DFT results

When the Au-Sn-Bi compound Au$_{3}$SnBi$_{2}$ (space group I4/mmm) is calculated with DFT-PBEsol, the frequency of the lowest Γ-point optical mode (negative values denote imaginary frequencies) is 17.03 1/cm.
We ran rMS-RPBEl on the Mn-Ga compound MnGa$_{4}$ (space group Im-3m) (+2% biaxial strain in the (111) plane) and found that its electronic density of states near the Fermi level (within about 0.4 eV) is 0.278 states/eV per atom and its maximum spin magnetic moment on a single atom is 1.727 Bohr magnetons. In experiments on unstrained MnGa4 (cubic PtHg4 type, Im-3m), the ordered moment is 0.8 μB (for Mn, 1.5 K, neutron powder diffraction).
We ran DFT-HSE06 on Ga$_{3}$AlBP$_{5}$ (space group R3m) (-2.25% uniaxial strain along [11-20], other dimensions held) and found that its ⟨d$_{NN}$⟩ is 2.224 Å, its minimum first-shell distance around Ga is 2.299 Å and its longest Ga–X distance (X = first-shell neighbor) is 2.349 Å.
When the Ta-Rh-Pt-Pd compound TaRhPtPd (space group I-4m2) is calculated with DFT-r2SCAN, the phonon-limited in-plane resistivity ρ$_{ab}$ at room temperature is 16.74 μΩ·cm, the ρ$_{ph}$(300 K) along c is 13.43 μΩ·cm, the dimensionless electron–phonon coupling λ$_{el}$-ph is 0.299 and the electron mean free path at room temperature is 8.584 nm.
When MgZn$_{2}$O$_{3}$ (magnesium zinc oxide) (space group I-4m2) (-1.5% biaxial strain in the (110) plane) is calculated with HLE17, the calculated smallest direct gap is 2.962 eV. Experiment gives MgZn2O3 (alloy, P63mc) a band gap of 3.99 eV (film, optical transmission).
When MgPd2Ag (space group P4/mmm) is calculated with DFT (LDA), the electronic density of states near the Fermi level (within about 0.2 eV) is 0.220 states/eV per atom and the Fermi velocity averaged over the Fermi surface is 8.480 10⁵ m/s.
We ran DFT-r2SCAN on Ca6TiS8 (space group Fm-3m) (remark: doubtful) and found that its average electron effective mass is 1.63 mₑ.
When Sb$_{3}$AlAs$_{4}$ (space group P3m1) (on the lattice of In3AlAs4) is calculated with DFT-HSE06, the calculated band-gap energy is 0.00 eV.
We ran DFT-PBEsol on Cd4MgSe5 (space group I-4m2) and found that its E$_{f}$ is -0.70 eV atom⁻¹.
When MgAcGeBr (space group R-3m) (at 1.5 GPa) is calculated with MACE-MPA-0+D3(BJ) (machine-learned potential), the mean atomic volume is 28.2 Å³ per atom.
When the Nb-Co-Pd compound Nb$_{2}$CoPd$_{3}$ (space group C2) is calculated with DFT-PBEsol, the electronic density of states near the Fermi level (within about 0.4 eV) is 0.879 states/eV per atom, the VRH shear modulus G is 75.41 GPa, the Hill-averaged Young's modulus is 203.2 GPa, the highest zone-center phonon frequency of the computed cell is 255.6 1/cm, the mixing enthalpy with respect to Immm NbPd$_{2}$ and Immm NbCo$_{2}$ is 57.91 meV/atom and the ν (Hill average) is 0.347.
We ran DFT-PBEsol on MgVO$_{2}$ (magnesium vanadium oxide) (space group C2/m) and found that its E$_{f}$ is -2.26 eV atom⁻¹.
When AlB$_{4}$N$_{5}$ (space group R3m) is calculated with LMBJ, the average electron effective mass is 0.51 mₑ.
We ran vdW-DF3-opt1 on Ag2Au2TeSe (space group Cmm2) and found that its highest zone-center phonon frequency of the computed cell is 217.7 1/cm.
We ran optB88-vdW on the Cu-Ir compound CuIr$_{3}$ (space group Cmmm) (remark: doubtful: it includes the strain energy of another functional's geometry) and found that its E$_{f}$ is 0.15 eV atom⁻¹.
We ran DFT-HSE06 on Cu$_{4}$SiP (space group R-3m) and found that its K$_{0}$ is 115 GPa.
When SrSc$_{2}$SnO$_{6}$ (strontium scandium tin oxide) (space group R3) (at 4 GPa) is calculated with mTASK, the calculated band-gap energy is 5.24 eV.
When mercury(II) cyanamide (space group R-3m) (on the lattice of CdCN2) is calculated with PBEsol0, the calculated band-gap energy is 2.49 eV.
We ran mBEEF on the Ta-In compound Ta$_{3}$In (space group P4/mmm) (-1.2% biaxial strain in the (100) plane) and found that its mean atomic volume is 18.0 Å³ per atom.
We ran DFT (LDA) on AsClI₂MgZn₂ (space group Pm, #6) and found that its average electron effective mass is 0.20 mₑ.
When GeClBr (space group C2/m) is calculated with RS-DDH, the calculated band-gap energy is 3.90 eV.
We ran optB88-vdW on Nb3Mo3SnGe (space group R3) (remark: doubtful: it includes the strain energy of another functional's geometry) and found that its E$_{f}$ is -0.06 eV atom⁻¹.
We ran MACE-MPA-0 (machine-learned potential) on TaVNb$_{2}$W$_{2}$C$_{6}$ (space group Amm2) and found that its K$_{0}$ is 342 GPa.
We ran r2SCAN+rVV10 on the Mn-Co-Al compound Mn$_{2}$CoAl (space group F-43m) (-3% biaxial strain in the (110) plane) and found that its energy difference ΔE with respect to the unstrained lattice is 26.48 meV/atom and its half-trace of the in-plane stress tensor (compression negative) is -11.82 GPa.
We ran DFT-PBEsol on PdNiGe (space group P4/nmm) (+1.5% biaxial strain in the (110) plane, other dimensions held) and found that its electronic density of states near the Fermi level (within about 0.2 eV) is 0.183 states/eV per atom, its energy difference ΔE with respect to the unstrained lattice is 7.892 meV/atom and its half-trace of the in-plane stress tensor (compression negative) is 6.056 GPa.
We ran DFT-r2SCAN on ordered Ba$_{0.5}$Sr$_{0.5}$LaAu$_{4}$ (space group Immm) and found that its average bond length from Sr to its 14 closest atoms is 3.547 Å.
When Lu$_{2}$B (lutetium boride) (space group R-3m) (on the lattice of Gd2B) is calculated with SevenNet-l3i5 (machine-learned potential), the frequency of the lowest Γ-point optical mode (negative values denote imaginary frequencies) is 72.67 1/cm.
We ran DFT-HSE06 on ordered Hg$_{0.5}$Zn$_{0.5}$S (space group Pna2$_{1}$) (+2% biaxial strain in the (001) plane, other dimensions held) and found that its calculated smallest direct gap is 1.627 eV, its energy difference ΔE with respect to the unstrained lattice is 8.371 meV/atom and its half-trace of the in-plane stress tensor (compression negative) is 2.831 GPa.
We ran HISS on Ga5P3Sb2 (space group R3m) (+3% biaxial strain in the (11-20) plane) and found that its mean atomic volume is 24.3 Å³ per atom.
We ran DFT-HSE06 on cubic zinc selenide (+3% uniaxial strain along [111], other dimensions held) and found that its calculated band-gap energy is 2.23 eV. Experiment gives unstrained ZnSe (zincblende, F-43m) a band gap of 2.67 eV.
We ran DFT-PBEsol on the Sr-Zn-In-Ga compound SrZn$_{2}$InGa (space group I4mm) and found that its mean atomic volume is 21.5 Å³ per atom.
We ran DFT-HSE06 on the Sr-Pt-Al compound SrPt$_{2}$Al$_{9}$ (space group P6/mmm) and found that its calculated band-gap energy is 0.00 eV.